Crystal & Space group & Case & Theory & Remark & Result & experiment \\
\hline
Ga2AlN2P & Imm2 & - & RPA@r2SCAN & - & formation energy per atom -0.63 eV per atom & - \\
lanthanum aluminum oxide & P2_1/m & - & HSE06 & - & bulk modulus B 126 GPa & LaAlO3 (R-3c): bulk modulus = 195.8 GPa (average of Carpenter et al.'s measured elastic constants) \\
Sc5HfN6 & C2/m & [100] axis strained uniaxially by -1.5% & PBEsol & - & cell volume per atom 11.1 Å^3/atom & - \\
Ta3Ag2 & I4/mmm & - & r2SCAN+rVV10 & - & cell volume per atom 17.3 Å^3/atom & - \\
SnMo3S7Te & P3m1 & - & r2SCAN+D3(BJ) & - & cell volume per atom 19.8 Å^3/atom & - \\
TiNbSe4 & C2/m & - & PBEsol & - & mass density 5.392 g/cm³; average nearest-neighbor distance ⟨dNN⟩ 2.490 angstrom; a 15.09 angstrom; b-axis lattice constant 5.069 angstrom; length of lattice vector c 7.784 angstrom; β (conventional cell) 109.1 ° & - \\
Ta3WS6 & R3 & +2.4% uniaxial strain along [11-20] & r2SCAN & - & computed electronic band gap 0.00 eV & - \\
ordered Ga0.5In0.5P0.75As0.25 & Cmm2 & ordered P1 structure & PBEsol & - & energy relative to the ordered Cmm2 structure -0.003 meV/atom & - \\
K2MgCl2I2 & I4/mmm & at 1.5 GPa & GLLB-SC & - & computed minimum vertical band gap 6.917 eV & - \\
Ca2OF2 & P-3m1 & - & LDA & doubtful & hole effective mass mh* harmonically averaged over directions 2.264 m₀ & - \\
cubic pyrochlore calcium pyrotantalate & - & - & PBEsol & - & Hill-averaged shear modulus GH 102.2 GPa; Hill Young's modulus EH 251.7 GPa; C11 275.4 GPa; C12 96.94 GPa; C44 111.8 GPa & - \\
AgCu2GaSe4 & I-42m & - & HSE06 & - & computed electronic band gap 0.00 eV & - \\
half-Heusler ErNiSb & F-43m & - & PBEsol & - & a 6.251 angstrom; mass density 9.454 g/cm³; average nearest-neighbor distance ⟨dNN⟩ 2.707 angstrom; minimum first-shell coordination distance d_min of Er 2.707 angstrom; longest Er bond length in the first coordination shell 2.707 angstrom & a = 6.247 Å (half-Heusler, MgAgAs type) \\
Co7Au & Fm-3m & - & LDA & - & cell volume per atom 11.1 Å^3/atom & - \\
Ir8Ag & I4/mmm & - & r2SCAN & - & formation energy per atom 0.40 eV per atom & - \\
Ta5Nb2 & I4/mmm & - & PET-OMAD-S (machine-learned potential) & - & lowest zone-center optical phonon frequency (negative if imaginary) 39.34 cm⁻¹ & - \\
Mn3Co4Pb & P4/mmm & - & SevenNet-l3i5 (machine-learned potential) & doubtful: it relaxed to a cell whose proportions differ from the given one's by over 8% & cell volume per atom 13.3 Å^3/atom & - \\
TiCo5 & F-43m & with the lattice vectors of HfCo5 & PBEsol & doubtful & magnetic moment per atom 1.10 μB/atom & - \\
MgSnPSb & I2_12_12_1 & - & TPSS & - & cell volume per atom 29.9 Å^3/atom & - \\
ordered Ba0.5Sr0.5Sc2O4 & P-31m & - & SG4 & - & bulk modulus B 84 GPa & - \\
ordered Hf0.5Zr0.5SnS2Se2 & C2/m & with the lattice vectors of HfZrTi2S4Se4 & rev-vdW-DF2 & - & average nearest-neighbor distance ⟨dNN⟩ 2.600 angstrom; avg. NN distance at the Sn site (6 neighbors) 2.560 angstrom & - \\
Mo4SSe3Te4 & Cm & - & r2SCAN+rVV10 & - & formation energy per atom -0.54 eV per atom & - \\
KMg3CdP3 & Pmm2 & - & r2SCAN & doubtful & hole effective mass mh* harmonically averaged over directions 0.644 m₀ & - \\
CdGeCl6 & R-3 & with the lattice vectors of CdSnCl6 & HSE06 & - & average nearest-neighbor distance ⟨dNN⟩ 2.369 angstrom; avg. NN distance at the Ge site (6 neighbors) 2.320 angstrom & - \\
ordered Mg0.6Hg0.4S & I-4m2 & - & HSE06 & - & computed minimum vertical band gap 1.966 eV; hole effective mass mh* harmonically averaged over directions 0.623 m₀ & - \\
Sr2BiSbO6 & R-3 & with the lattice vectors of Ca2BiSbO6 & r2SCAN & - & threshold energy for strong absorption (10 per micrometer) 3.567 eV; spectral reflectance at 589 nm 14.46 %; 589 nm refractive index 2.227; absorption index k at 589 nm 0.000; 193 nm refractive index 2.104; absorption index k at 193 nm 0.835 & - \\
Cd3SnO & Pm-3m & - & optB88-vdW & - & density of electronic states g(E) within roughly 0.2 eV on either side of the Fermi level 0.426 states/eV per atom; C11 73.73 GPa; C12 60.77 GPa; C44 -6.28 GPa & - \\
ZrAl3-type Pd3In & - & -1% biaxial strain parallel to (110) & PET-OMAD-S (machine-learned potential) & - & strain energy 2.054 meV/atom; mean in-plane stress σ∥ (positive = tensile) -2.087 GPa & - \\
Sr2CuP2O8 & C2/m & - & PBEsol & - & threshold energy for strong absorption (10 per micrometer) 6.308 eV; spectral reflectance at 589 nm 11.54 %; 589 nm refractive index 1.937; absorption index k at 589 nm 0.364; 193 nm refractive index 2.106; absorption index k at 193 nm 0.187 & - \\
NbSnTeS2Se & Cm & - & PBEsol+DMFT & - & largest local d moment surviving at long times in the paramagnet 0.170 μ_B; maximum instantaneous local moment of a d shell 1.693 μ_B; quasiparticle mass enhancement 1.091 & - \\
V5W3Pd4 & I4mm & I4mm ordered phase, 67% dissimilar pairs & optB88-vdW & doubtful: it includes the strain energy of another functional's geometry & relative energy taking the I4mm atomic ordering with 50% unlike-species pairs as zero -37.06 meV/atom & - \\
K2MnGeF6 & R-3 & +2% biaxial strain in (0001), no Poisson relaxation & WC & - & magnetic moment per atom 0.50 μB/atom & - \\